Computed values

[r²SCAN+rVV10] TlTe [R3m]: atomic volume = 37 A^3/atom; vs expt.: TlTe (I4/mcm): volume = 32.37 Å³/atom (diffraction)
[r2SCAN] CsReI₂Cl₂ [C2/c, monoclinic]: density = 4.64 g/cm3, formation energy ΔE_cp relative to the most competing phases = 308 meV per atom, atomization energy per atom = 2.99 eV atom⁻¹
[r2SCAN] CeTi2Si2C [P4/mmm]: atomic volume = 16 A^3/atom
[r²SCAN+U] cesium cobalt chloride CsCoCl₄ [P2₁/c, monoclinic]: largest atomic magnetic moment = 2.12 μ_B, μ_0M = 0.14 T, lowest energy among non-FM spin configurations, referenced to FM = 1 meV per magnetic atom
[r²SCAN+D3] LaSeI [R3̄m, rhombohedral]: ΔE_f = -2.1 eV atom⁻¹
[HSE06] sodium titanium bromide Na₂TiBr₆ [R3̄, rhombohedral]: calculated direct band gap = 2.65 eV
[HSE06] ilmenite NiTiO₃: calculated direct band gap = 4.23 eV
[r²SCAN+rVV10] rubidium platinum niobium oxide Rb₂Pt₃Nb₂O₁₂ [C2/m, monoclinic]: atomic volume = 17 A^3/atom
[PBE] vanadium molybdenum tin silicide V₃Mo₃SnSi [R3, rhombohedral]: density = 8.18 g/cm3, formation energy ΔE_cp relative to the most competing phases = 37 meV per atom, atomization energy per atom = 5.59 eV atom⁻¹, density of states at the Fermi energy = 0.48 per eV per atom
[r2SCAN] Ca2Cu2O5 [Cmcm]: density = 4.60 g/cm3, formation energy ΔE_cp relative to the most competing phases = 105 meV per atom, atomization energy per atom = 4.69 eV atom⁻¹, density of states at the Fermi energy = 0.20 per eV per atom
[Slack's formula on r²SCAN's elastic constants] RbV₂HTe₂ [P4/mmm, tetragonal]: lattice thermal conductivity estimated with the Slack equation at 300 K = 7.0 W/m·K
[BEEF-vdW] KBS₂O₈ [P1, triclinic], compare: structure: BEEF-vdW formation energy = -1.580 eV atom⁻¹, BEEF-vdW ensemble spread in E_form = 0.131 eV atom⁻¹, σ(ΔE) relative to the lower-energy polymorph reported in its trial = 9 meV per atom, proportion of the ensemble in which it is energetically favoured over the lower-lying structure from its trial report = 0.0 %
[r2SCAN] Li₃Cu₄ intermetallic [P3̄, trigonal], without spin polarization: atomic volume = 14 A^3/atom
[PET-MAD, harmonic (on a structure that the potential relaxed and DFT didn't)] SnGe4Te5 [R3m]: wavenumber of the lowest-lying q = 0 optical phonon computed with an ML potential (negative for an unstable mode) = 33 1/cm, MLIP highest zone-center phonon frequency without the non-analytical correction = 183 1/cm, minimum phonon frequency over cell-doubling q-points with a machine-learned interatomic potential (negative values denote imaginary frequencies) = 19 1/cm, imaginary soft-mode frequency from an ML potential (most negative value, 0 if none) = 0 1/cm, highest phonon frequency from a machine-learned interatomic potential = 183 1/cm, average phonon frequency from a machine-learning interatomic potential = 99 1/cm
[r2SCAN] hafnium titanium carbide HfTi₈C [R3m, rhombohedral]: density = 5.71 g/cm3, atomization energy per atom = 5.32 eV atom⁻¹, density of states at the Fermi energy = 0.83 per eV per atom
[r²SCAN+rVV10] zinc telluride ZnTe [Pm3̄n, cubic]: atomic volume = 35 A^3/atom; vs expt.: ZnTe (F-43m): volume = 28.22 Å³/atom (diffraction)